- (101̄0)-oriented NiAs-type CoS surface in P6₃/mmc, t_film = 14.3 Å: r²SCAN+rVV10 electronic density of states near the Fermi level (within about 0.2 eV) 0.691 states/eV per atom
- Lu₂MgGe₂ in P4/mbm: PBEsol formation energy from the elements -0.76 eV atom⁻¹
- HgMg₂CdS₃Se in Amm2: r2SCAN volume per atom 25.0 Å³ per atom
- delafossite ScCuO2 in R-3m, Al substituting for Cu, 1 in 7: vdW-DF theoretical widest band gap in the vicinity of the Fermi level 0.953 eV, theoretical occupied-unoccupied gap 0.953 eV; vs experiment: undoped ScCuO2 (3-layer polytype, R-3m): optical gap 3.88 eV (powder, UV-vis absorption spectra)
- Nb₃C₂ in C2/m: HSE03 theoretical VBM–CBM gap 0.00 eV
- Au₃Pd in P6₃/mmc, point defect Co_Pd, sublattice concentration 1/6: HISS electronic density of states near the Fermi level (within about 0.4 eV) 0.228 states/eV per atom, spin polarisation near the Fermi level 0.59 %, net spin magnetisation per cell 2.052 Bohr magnetons, maximum local spin moment 2.028 Bohr magnetons
- (112̄0)-oriented NiCo₂Fe surface in R3m, t_film = 3.7 Å: r2SCAN vacuum work function 4.08 eV
- ordered NiSe₁.₅S₀.₅, point defect V_S⁰ in a sheet, 36-atom host supercell: rMS-RPBEl (remark: doubtful) vacuum work function 5.09 eV
- CoRuTiGe in F4̄3m: PBEsol volume per atom 12.9 Å³ per atom
- Al₃NiCo in Imm2: LDA electronic density of states near the Fermi level (within about 0.2 eV) 0.610 states/eV per atom
- (110)-oriented KO surface in Cmce, t_film = 7.2 Å: PBEsol+D3(BJ) valence band maximum below the vacuum level 2.25 eV
- CoIrGe₂ in Fm3̄m: r2SCAN electronic density of states near the Fermi level (within about 0.2 eV) 0.287 states/eV per atom, ⟨vF⟩ 8.158 10⁵ m/s, spin polarisation near the Fermi level 32.25 %, maximum local spin moment 1.542 Bohr magnetons